Simulation summary

Mn2Fe3Al3 intermetallic (Pmmm) was studied in MACE-MPA-0 (machine-learned potential) (remark: doubtful: it relaxed to a cell whose proportions differ from the given one's by over 8%), where its formation energy equals -0.2 eV per atom.
oxammite (C2H10N2O5) was studied in rVV10, where its hole mass (harmonic mean over directions) equals 4.369 m_e.
In4 S2 Se3 Te1 (Pm) was studied in rev-vdW-DF2, where its lowest optical phonon at the zone centre (negative if imaginary) equals -27.86 cm⁻¹, its reflectance at 589 nm equals 35.55 %, its refractive index at 589 nm equals 3.770, its extinction coefficient at 589 nm equals 0.801, its refractive index at 193 nm equals 1.660 and its extinction coefficient at 193 nm equals 2.113.
Within r2SCAN, HgCd4SeTe4 (Cm) (at 4.5 GPa) is found to have a calculated band gap of 0.9 eV.
Within PBEsol, zinc mercury oxide (Zn4HgO5) (C2/m) is found to have a density of states within about 0.2 eV of the Fermi level of 0.106 states/eV per atom.
Within PBEsol+SOC, cobalt nickel selenide (CoNi3Se4) (P-43m) is found to have a density of states within about 0.2 eV of the Fermi level of 0.768 states/eV per atom, a largest spin moment on one atom of 1.010 μB and a largest orbital moment on one atom, in size of 0.037 μB.
Within LAK, BaTa4C6 (P4/mmm) is found to have a density of states within about 0.4 eV of the Fermi level of 0.460 states/eV per atom.
Pb2 S1 Se1 (P4/mmm) was studied in PBEsol, where its calculated band gap equals 0.0 eV. In the lab, PbS0.5Se0.5 (alloy, Fm-3m) shows a band gap of 0.33 eV (300 K).
Within HSE06, lanthanum titanium oxide (LaTi7O12) (Im-3) is found to have a largest spin moment on one atom of 0.946 μB.
Within PET-OMat-S (machine-learned potential), MoAl8 intermetallic (I4/mmm) is found to have a formation energy of -0.1 eV per atom.
orthorhombic perovskite MgTiO3 (Pnma) was studied in HSE06, where its calculated smallest direct gap equals 4.045 eV, its shear modulus (Hill average) equals 120.2 GPa, its Young's modulus (Hill average) equals 301.9 GPa, its Poisson's ratio (Hill average) equals 0.256, its longitudinal speed of sound in a polycrystal equals 9.465 km/s and its transverse speed of sound in a polycrystal equals 5.422 km/s. In the lab, MgTiO3 (R-3) shows a band gap of 3.7 eV (298 K). In the lab, MgTiO3 (ilmenite structure, R-3) shows a longitudinal speed of sound of 8.38 km/s (polycrystal) and a transverse speed of sound of 4.49 km/s (polycrystal).
mercury cadmium sulfide (Hg3Cd2S5) (R3m) (same cell size and shape as Hg3Zn2S5) was studied in HSE06, where its mean distance to the nearest neighbour equals 2.478 Å and its mean distance from the Cd site to its 4 nearest neighbours equals 2.474 Å.